DFT results

PBEsol gives PtAg3 (Pm-3m, No. 221) (remark: doubtful) a bulk modulus of 153 GPa.
RPBE gives Pb2CdSe3 (P-3m1, No. 164) a bulk modulus of 44 GPa.
PET-OMat-S (machine-learned potential) gives GaAlSe3 (C2/m) a bulk modulus of 55 GPa.
MACE-MPA-0 (machine-learned potential) gives LaY2ScO6 (R3, No. 146) a bulk modulus of 129 GPa.
PBEsol predicts that Y2GaAlO6 (P-6m2, No. 187) has a bulk modulus of 179 GPa.
PET-MAD-S 1.6 (machine-learned potential) gives Cs2Se (P6_3/mmc, No. 194) a bulk modulus of 17 GPa.
PET-OMat-S (machine-learned potential) gives In3GaN4 (Pm) a bulk modulus of 127 GPa.
SevenNet-0 (machine-learned potential) gives HgCd3S2Se2 (P3m1, No. 156) a bulk modulus of 46 GPa.
PET-OMAD-S (machine-learned potential) predicts that cubic ZrOS has a bulk modulus of 136 GPa.
optB88-vdW gives WTe2 (R3m, No. 160) a bulk modulus of 37 GPa.
PET-OMat-S (machine-learned potential) gives PdPtNi2 (R-3m) a bulk modulus of 197 GPa.
vdW-DF-C09 gives PtSeS (P-3m1) a bulk modulus of 61 GPa.
GFN1-xTB (tight binding) gives Al3PAs2 (P3m1) a bulk modulus of 68 GPa.
r²SCAN predicts that Sn2CSi5 (P-42m, No. 111) has a bulk modulus of 88 GPa.
PET-OMat-S (machine-learned potential) predicts that FeNiC2O6 (R-3, No. 148) (remark: not the ground state) has a bulk modulus of 114 GPa.
GFN1-xTB (tight binding) gives Ga2PAs (P3m1, No. 156) a bulk modulus of 63 GPa.
MACE-MPA-0 (machine-learned potential) gives antiperovskite Sr3PbO (Pm-3m) a bulk modulus of 45 GPa.
PET-OMat-S (machine-learned potential) gives ScCoH2 (Pmmm, No. 47) a bulk modulus of 110 GPa.
EAM (force field) predicts that Au3Cu4 (Imm2) (remark: doubtful: it relaxed to a cell whose proportions differ from the given one's by over 8%) has a bulk modulus of 197 GPa.
vdW-DF-C09 predicts that HfPdS4 (P2/m, No. 10) has a bulk modulus of 50 GPa.
LDA gives HfIr2 (Fd-3m, No. 227) a bulk modulus of 310 GPa.
PBEsol predicts that CuAu-ordered AgInSe2 (P-4m2) has a bulk modulus of 55 GPa. In experiments on AgInSe2 (chalcopyrite, I-42d), the bulk modulus is 42 GPa.
Stillinger-Weber (force field) predicts that Zn3HgSe4 (Pm, No. 6) has a bulk modulus of 64 GPa.
SevenNet-l3i5 (machine-learned potential) gives NbZrC2 (P4/nmm) a bulk modulus of 247 GPa.
r²SCAN predicts that SrTiO3 (Pm-3m, No. 221) (using the SrFeO3 cell parameters) has a bulk modulus of 248 GPa. Measurements on unstrained SrTiO3 (cubic perovskite, Pm-3m) find a bulk modulus of 174.2 GPa (calculated from measured elastic constants).
MACE-MPA-0 (machine-learned potential) predicts that BaPbHf2O6 (P4/mmm, No. 123) has a bulk modulus of 168 GPa.
PET-OMAD-S (machine-learned potential) predicts that AgCu5Al2 (R-3m) has a bulk modulus of 131 GPa.
PBEsol gives wurtzite H4NF a bulk modulus of 33 GPa.
PET-OMat-S (machine-learned potential) gives Ag4PdCuSn2 (Pm, No. 6) a bulk modulus of 87 GPa.
MACE-MPA-0 (machine-learned potential) predicts that V4ZnPbC2 (P-6m2, No. 187) has a bulk modulus of 159 GPa.
PET-OMat-S (machine-learned potential) gives PbSi5 (P-1, No. 2) a bulk modulus of 68 GPa.
r²SCAN gives CrSi2 (I4/mmm, No. 139) a bulk modulus of 217 GPa. Experimentally, CrSi2 (P6222) has a bulk modulus of 172 GPa (single crystal).